First-principles data

Cd$_4$HgS$_3$Te$_2$ [Cm], (0 1 0) facet, 6.5 Å film by r2SCAN+D4 → calculated smallest direct gap 1.833 eV
SiGe [P21/m], (010) surface, 7.8 Å film, hydrogen-capped by PBEsol → calculated smallest direct gap 1.111 eV
Al$_2$B$_3$P$_4$As [R3m], (11-20) facet, 5.2 Å film by HSE06 (remark: doubtful: the cells may differ in a second way, such as a distortion that only some of them made, so their differences needn't come from the stated change) → calculated smallest direct gap 0.321 eV
barium thallium antimonide (BaTlSb) [P6$_3$mc] by vdW-DF3-opt2 → calculated smallest direct gap 1.018 eV
strontium molybdate (SrMoO$_4$) [P2$_1$/c], (0 0 1) facet, 3.5 Å film by PBEsol → calculated smallest direct gap 4.418 eV
CaBiS$_2$Br [C2/m] by rSCAN → calculated smallest direct gap 2.402 eV
In$_2$PAs [Pmn2$_1$], (1 1 0) facet, 8.2 Å film by HSE06 → calculated smallest direct gap 1.399 eV
Cd4ZnSSe4 [R3m], (11-20) surface, 8.4 Å film by HISS → calculated smallest direct gap 2.743 eV
lanthanum dititanate (La$_2$Ti$_2$O$_7$) [C2/m], (1 1 0) facet, 17.3 Å film by HISS → calculated smallest direct gap 6.133 eV [expt.: bulk La2Ti2O7 (P21): optical gap 4.0 eV]
lutetium oxybromide (LuOBr) [R-3m], 2D form, 1 layer by HSE06+D3 → calculated smallest direct gap 5.294 eV
YHOS [P2$_1$/m], (0 1 0) facet, 3.9 Å film by HSE06 → calculated smallest direct gap 4.255 eV
K4OBr2 [I4/mmm], (100) surface, 7.7 Å film by HSEsol+SOC → calculated smallest direct gap 2.004 eV
CeH2P2O6 [P-3m1], atomically thin sheet, 2 layers by HSE06+D3 → calculated smallest direct gap 3.439 eV
magnesium zinc oxide (MgZnO$_2$) [Pna2$_1$] by PBEsol+D3 → calculated smallest direct gap 2.140 eV [expt.: MgZnO2 (alloy, P63mc): band gap 4.5 eV (film)]
gallium aluminum antimonide (GaAlSb$_2$) [Pmn2$_1$], (1 0 0) facet, 4.3 Å film by HSEsol+SOC → calculated smallest direct gap 1.947 eV
AlGeO$_3$ [P-31m] by HSE06 → calculated smallest direct gap 5.031 eV, hole mass (harmonic mean over directions) 0.629 m_e